Simulation summary

Formula	Space group	System	Method	Remark	Result	lab value
AgSeTe2	I4/mmm, No. 139	-4.5% uniaxial strain along [001]	r2SCAN	doubtful	D(E) averaged from about 0.2 eV below to about 0.2 eV above EF 0.491 states/eV per atom; strain energy Es 11.91 meV atom⁻¹	-
ZrNi2Sb	P63/mmc	-	r2SCAN	-	D(E) averaged from about 0.2 eV below to about 0.2 eV above EF 0.699 states/eV per atom	-
AuScSe2	I41/amd, No. 141	-	WC	-	D(E) averaged from about 0.2 eV below to about 0.2 eV above EF 0.257 states/eV per atom	-
MoSTe3Zr	P3m1, No. 156	-	rev-vdW-DF2	doubtful	D(E) averaged from about 0.2 eV below to about 0.2 eV above EF 0.340 states/eV per atom	-
CoS3Sb	P4mm, No. 99	-	LDA	-	D(E) averaged from about 0.2 eV below to about 0.2 eV above EF 0.779 states/eV per atom	-
SiV	Amm2, No. 38	+1% uniaxial strain along [001]	PBE	-	D(E) averaged from about 0.2 eV below to about 0.2 eV above EF 0.576 states/eV per atom; mean magnitude of the group velocity on the Fermi surface 4.317 10⁵ m/s	-
Ga2NP	P3m1, No. 156	-1.5% biaxial strain in the (0001) plane, other dimensions held	LDA	-	D(E) averaged from about 0.2 eV below to about 0.2 eV above EF 0.082 states/eV per atom; strain energy Es 5.897 meV atom⁻¹; average in-plane normal stress (+ tensile, − compressive) -4.263 GPa	-
GeSiTi2	P2/m, No. 10	-1.2% uniaxial strain along [100]	PBEsol	-	D(E) averaged from about 0.2 eV below to about 0.2 eV above EF 0.559 states/eV per atom; mean magnitude of the group velocity on the Fermi surface 3.583 10⁵ m/s; strain energy Es 1.186 meV atom⁻¹; applied uniaxial stress (σ > 0 for tension) -1.920 GPa	-
CGe4Si5	R3m, No. 160	+3% biaxial strain in the (0001) plane	PBEsol	-	D(E) averaged from about 0.2 eV below to about 0.2 eV above EF 0.080 states/eV per atom; strain energy Es 19.52 meV atom⁻¹; average in-plane normal stress (+ tensile, − compressive) 5.296 GPa	-
TiMoGe2Si2	C2	+2.4% biaxial strain in the (100) plane, other dimensions held	PBEsol	-	D(E) averaged from about 0.2 eV below to about 0.2 eV above EF 0.461 states/eV per atom; strain energy Es 18.46 meV atom⁻¹; average in-plane normal stress (+ tensile, − compressive) 8.443 GPa	-
NbAsF	Cmmm	-	r2SCAN	-	D(E) averaged from about 0.2 eV below to about 0.2 eV above EF 0.539 states/eV per atom	-
V2SSe3	P3m1	-2% biaxial strain in the (0001) plane	r2SCAN+rVV10	-	D(E) averaged from about 0.2 eV below to about 0.2 eV above EF 0.138 states/eV per atom; spin polarization around the Fermi energy -26.61 %; highest spin moment of any atom 1.027 μ_B	-
CNNbV	P3m1, No. 156	+3% biaxial strain in the (0001) plane, other dimensions held	PBEsol	-	D(E) averaged from about 0.2 eV below to about 0.2 eV above EF 0.595 states/eV per atom; mean magnitude of the group velocity on the Fermi surface 3.370 10⁵ m/s; strain energy Es 38.62 meV atom⁻¹; average in-plane normal stress (+ tensile, − compressive) 20.16 GPa	-
CHfNW	P4/mmm, No. 123	on the lattice of TiHfCN	revPBE	-	D(E) averaged from about 0.2 eV below to about 0.2 eV above EF 0.486 states/eV per atom; mean magnitude of the group velocity on the Fermi surface 6.497 10⁵ m/s	-
α-NaFeO2-type lithium nickel oxide	-	-	SCAN	-	D(E) averaged from about 0.2 eV below to about 0.2 eV above EF 0.510 states/eV per atom; mean magnitude of the group velocity on the Fermi surface 1.859 10⁵ m/s; spin polarization around the Fermi energy 100 %; highest spin moment of any atom 1.035 μ_B	-
Hg2SnSe2Te	I4/mmm	-	PBE	-	D(E) averaged from about 0.2 eV below to about 0.2 eV above EF 0.288 states/eV per atom	-
CrMoN2	P-3m1	-1.2% biaxial strain in the (0001) plane	PBEsol	doubtful	D(E) averaged from about 0.2 eV below to about 0.2 eV above EF 0.665 states/eV per atom; mean magnitude of the group velocity on the Fermi surface 4.519 10⁵ m/s	-
FeGa2Mn	P4/mmm, No. 123	-	PBEsol	-	D(E) averaged from about 0.2 eV below to about 0.2 eV above EF 0.857 states/eV per atom; mean magnitude of the group velocity on the Fermi surface 2.747 10⁵ m/s; spin polarization around the Fermi energy -65.77 %; highest spin moment of any atom 2.332 μ_B	-
BC3Nb6	Amm2, No. 38	-	r2SCAN	-	D(E) averaged from about 0.2 eV below to about 0.2 eV above EF 0.398 states/eV per atom	-
CePtSi2	Cmcm, No. 63	-1% biaxial strain in the (100) plane	PBE	doubtful	D(E) averaged from about 0.2 eV below to about 0.2 eV above EF 1.405 states/eV per atom	-
Cr3Si	Pm-3n	-	revPBE	-	D(E) averaged from about 0.2 eV below to about 0.2 eV above EF 0.702 states/eV per atom	-
C3Ge2Si5	Cm, No. 8	+1.2% uniaxial strain along [001]	PBEsol	-	D(E) averaged from about 0.2 eV below to about 0.2 eV above EF 0.191 states/eV per atom; applied uniaxial stress (σ > 0 for tension) 2.679 GPa	-
Ag3Zn2Zr3	Pmm2, No. 25	on the lattice of Zr3Ag3Hg2	LDA	-	D(E) averaged from about 0.2 eV below to about 0.2 eV above EF 0.637 states/eV per atom	-
MoO6W	P4/mmm, No. 123	-	PBE	doubtful	D(E) averaged from about 0.2 eV below to about 0.2 eV above EF 0.080 states/eV per atom	-
As3ReTa	Cm, No. 8	+2% biaxial strain in the (100) plane	r2SCAN+rVV10	-	D(E) averaged from about 0.2 eV below to about 0.2 eV above EF 0.335 states/eV per atom	-
Ti2CN	P4/mmm	+1.6% uniaxial strain along [100], other dimensions held	PBEsol	-	D(E) averaged from about 0.2 eV below to about 0.2 eV above EF 0.315 states/eV per atom; mean magnitude of the group velocity on the Fermi surface 6.009 10⁵ m/s; strain energy Es 4.074 meV atom⁻¹; applied uniaxial stress (σ > 0 for tension) 8.598 GPa	-
HfNbS6Zr	P3m1, No. 156	+2.4% shear strain between [1-100] and [11-20]	PBE+D3(BJ)	-	D(E) averaged from about 0.2 eV below to about 0.2 eV above EF 0.294 states/eV per atom; strain energy Es 2.176 meV atom⁻¹; τ_shear 1.429 GPa	-
Al4CuPt	P4/mmm, No. 123	at 6 GPa	LDA	-	D(E) averaged from about 0.2 eV below to about 0.2 eV above EF 0.346 states/eV per atom	-
Nb5Zr	P2/m, No. 10	-	r2SCAN	-	D(E) averaged from about 0.2 eV below to about 0.2 eV above EF 1.406 states/eV per atom	-
CdMg2Se4Zn	P4/mmm, No. 123	-	PW91	doubtful	D(E) averaged from about 0.2 eV below to about 0.2 eV above EF 0.110 states/eV per atom	-
rocksalt iron(II) oxide	-	-0.5% biaxial strain in the (001) plane	PBE	-	D(E) averaged from about 0.2 eV below to about 0.2 eV above EF 0.634 states/eV per atom; mean magnitude of the group velocity on the Fermi surface 3.202 10⁵ m/s; spin polarization around the Fermi energy -94.29 %; highest spin moment of any atom 3.577 μ_B	FeO (Fm-3m): ordered moment 4.03 μB (for Fe, for the composition Fe₀.₉₉O, at 8 K, by neutron diffraction, on a powder)
CuBiOTe	P4/nmm	+2% biaxial strain in the (100) plane	LDA	doubtful	D(E) averaged from about 0.2 eV below to about 0.2 eV above EF 0.135 states/eV per atom	-